Compound  Space group  Case  Theory  Remark  Result  experiment
SrP6  Fddd  -  DFT (LDA)  doubtful: it includes the strain energy of another functional's geometry  E_f -0.20 eV per atom  -
YScO2H2  P-4m2  -  DFT (r2SCAN)  -  crystal density 4.230 g/cm^3; average nearest-neighbor distance ⟨dNN⟩ 2.187 angstrom; lattice constant a 3.594 angstrom; c 10.21 angstrom; ⟨d⟩ from the Sc site to its 8 NNs 2.164 angstrom  -
InAuNiSn  P3m1  -0.75% biaxial strain in the (11-20) plane  r2SCAN+rVV10  -  calculated electronic band gap 0.00 eV  -
In3IrAu2  P4/mmm  -  rMS-RPBEl  -  calculated electronic band gap 0.00 eV  -
Nb3In  P4/mmm  -  PET-OMat-S (machine-learned potential)  -  volume 19.2 Å^3/atom  Nb3In (Pm-3n): volume 18.64 Å³/atom (diffraction)
SrAu2  Fd-3m  -  DFT (PBEsol)  -  min. optical phonon freq. at Γ (imag. as negative) 55.76 cm-1  -
Al4CO4  Cmc21  +1% biaxial strain in the (001) plane  DFT (r2SCAN)  -  lattice constant a 5.795 angstrom; b 8.624 angstrom; c 9.017 angstrom; crystal density 2.711 g/cm^3; average nearest-neighbor distance ⟨dNN⟩ 1.806 angstrom; minimum first-shell coordination distance d_min of C 1.905 angstrom  Al4CO4 (Cmc21): a = 5.76, b = 8.537, c = 9.121 Å (diffraction, on the paper's own axes)
TaVN  P-3m1  -  PET-MAD-S 1.6 (machine-learned potential)  -  volume 11.9 Å^3/atom  -
SnSi4C  Imm2  at 12 GPa  DFT (PBEsol)  without LO-TO splitting  highest-frequency Γ mode without LO–TO splitting 655 cm-1  -
BeCd2S2Se  I-4m2  -  DFT (LDA)  -  calculated lowest direct bandgap 1.072 eV  -
W3TiSi8  P4/mmm  -  AM05  doubtful: it includes the strain energy of another functional's geometry  E_f -0.53 eV per atom  -
Li2GaBO4  I-4  -  RPA@r2SCAN  -  E_f -2.42 eV per atom  -